DFT results

* ReMoP2I2 (Pmc21): r²SCAN+D3(BJ) ΔE$_{f}$ -0.01 eV atom⁻¹
* KI (Fm-3m), (001) surface, 14.4 Å film: HSE06@PBE VBM depth below vacuum 6.42 eV; vs experiment: KI (Fm-3m): ionisation energy = 7.19 eV (photoelectric threshold)
* NiAs-type platinum monobismuthide, (11$\bar{2}$0) facet, 6.5 Å thick: DFT (PBE) (remark: doubtful) mean density of states in a window of roughly ±0.2 eV centred on E$_{F}$ 0.536 states/eV per atom
* hexagonal BaMg$_{2}$ (#194): DFT (PBEsol) volume per atom 32.4 Å3/atom; vs experiment: volume = 34.04 Å³/atom (293 K, diffraction)
* GeBiSbTe4 (No. 6): r²SCAN+rVV10 (remark: doubtful: it includes the strain energy of another functional's geometry) ΔE$_{f}$ -0.14 eV atom⁻¹
* trigonal sulfur (#154), phosphorus substitutional, 1 out of 27: DFT-LDA total magnetic moment per cell 1 μB, largest atomic spin magnetic moment 0.247 μB
* tetragonal CuS$_{2}$Sn (#99), 2D slab, 5-layer stack: rev-vdW-DF2 (remark: doubtful) workfunction 5.76 eV
* hexagonal MoN$_{2}$Ta (#174): DFT (PBEsol) bulk modulus K 319 GPa